Simulation summary

| compound | space group | system | theory | remark | result | observed |
|---|---|---|---|---|---|---|
| rhombohedral Ge₃SiSn | #160 | - | PET-MAD-S 1.6 (machine-learned potential) | - | single-crystal elastic constant C44 30.47 GPa | - |
| Ir2NiSi6 | I4/mmm | - | PET-OMat-S (machine-learned potential) | - | single-crystal elastic constant C44 45.62 GPa; Poisson's ratio (Hill) 0.399; longitudinal wave velocity of the polycrystalline aggregate 5.325 km s⁻¹; transverse wave speed cT in a polycrystalline solid 2.188 km s⁻¹; Debye temperature from elastic constants 300.0 K | - |
| MgZn2SSe2 | P-3m1 | - | PET-OMat-S (machine-learned potential) | - | single-crystal elastic constant C44 34.08 GPa; Poisson's ratio (Hill) 0.272; longitudinal wave velocity of the polycrystalline aggregate 4.667 km s⁻¹; transverse wave speed cT in a polycrystalline solid 2.614 km s⁻¹; Debye temperature from elastic constants 324.6 K | - |
| YLuAl2O6 | P-3m1 | - | MACE-MPA-0+D3(BJ) (machine-learned potential) | - | single-crystal elastic constant C44 142.9 GPa | - |
| In5GaPAs5 | P3m1 | - | MACE-MPA-0 (machine-learned potential) | - | single-crystal elastic constant C44 19.53 GPa; Poisson's ratio (Hill) 0.319; Vickers hardness predicted by an empirical model 3.364 GPa; longitudinal wave velocity of the polycrystalline aggregate 4.041 km s⁻¹; transverse wave speed cT in a polycrystalline solid 2.084 km s⁻¹; Debye temperature from elastic constants 227.9 K | - |
| Ti3Al3C5 | P63/mmc | - | PET-OMAD-S (machine-learned potential) | - | single-crystal elastic constant C44 165.2 GPa; Poisson's ratio (Hill) 0.210; longitudinal wave velocity of the polycrystalline aggregate 9.915 km s⁻¹; transverse wave speed cT in a polycrystalline solid 6.004 km s⁻¹; Debye temperature from elastic constants 901.1 K | - |
| tetragonal AsILaNa | #123 | - | PET-OMat-S (machine-learned potential) | - | single-crystal elastic constant C44 12.75 GPa; Poisson's ratio (Hill) 0.266; longitudinal wave velocity of the polycrystalline aggregate 3.740 km s⁻¹; transverse wave speed cT in a polycrystalline solid 2.111 km s⁻¹; Debye temperature from elastic constants 220.9 K | - |
| rhombohedral CMoNZr | #160 | - | PET-MAD-S 1.6 (machine-learned potential) | - | single-crystal elastic constant C44 145.6 GPa; Poisson's ratio (Hill) 0.302; longitudinal wave velocity of the polycrystalline aggregate 7.373 km s⁻¹; transverse wave speed cT in a polycrystalline solid 3.927 km s⁻¹; Debye temperature from elastic constants 581.6 K | - |
| tetragonal Co₄Fe₅Pd | #123 | - | MACE-MPA-0 (machine-learned potential) | - | single-crystal elastic constant C44 122.4 GPa; Poisson's ratio (Hill) 0.314; longitudinal wave velocity of the polycrystalline aggregate 5.946 km s⁻¹; transverse wave speed cT in a polycrystalline solid 3.096 km s⁻¹; Debye temperature from elastic constants 448.5 K | - |
| B2 nickel monoaluminide | #221 | in the IrAl lattice | PBEsol | - | single-crystal elastic constant C44 79.14 GPa; maximum site-projected spin moment 0.000 Bohr magnetons; Poisson's ratio (Hill) 0.271; longitudinal wave velocity of the polycrystalline aggregate 5.484 km s⁻¹; transverse wave speed cT in a polycrystalline solid 3.073 km s⁻¹; Debye temperature from elastic constants 429.1 K | unstrained NiAl (Pm-3m): Poisson's ratio = 0.313 (polycrystal, 295 K); unstrained NiAl (Pm-3m): C44 = 116 GPa |
| tetragonal Mo₂Ni | #139 | - | PET-OMat-S (machine-learned potential) | - | single-crystal elastic constant C44 40.15 GPa; Poisson's ratio (Hill) 0.395; longitudinal wave velocity of the polycrystalline aggregate 5.389 km s⁻¹; transverse wave speed cT in a polycrystalline solid 2.245 km s⁻¹; Debye temperature from elastic constants 311.8 K | - |
| anatase HfO2 | I41/amd | - | PET-MAD-S 1.6 (machine-learned potential) | - | single-crystal elastic constant C44 15.27 GPa | - |
| cubic BaCrO₃ | - | - | r²SCAN | not the ground state | single-crystal elastic constant C44 137.2 GPa; maximum site-projected spin moment 2.106 Bohr magnetons; Poisson's ratio (Hill) 0.302; longitudinal wave velocity of the polycrystalline aggregate 6.657 km s⁻¹; transverse wave speed cT in a polycrystalline solid 3.547 km s⁻¹; Debye temperature from elastic constants 514.5 K | - |
| hexagonal Hf₃N₈Sn₃ | #174 | - | PET-OMAD-S (machine-learned potential) | - | single-crystal elastic constant C44 16.07 GPa | - |
| rhombohedral B₂HgO₆Ti | #148 | - | MACE-MPA-0 (machine-learned potential) | - | single-crystal elastic constant C44 10.19 GPa | - |
| hexagonal GeSi₂Ti₃V₃ | #174 | - | SevenNet-0 (machine-learned potential) | - | single-crystal elastic constant C44 63.45 GPa | - |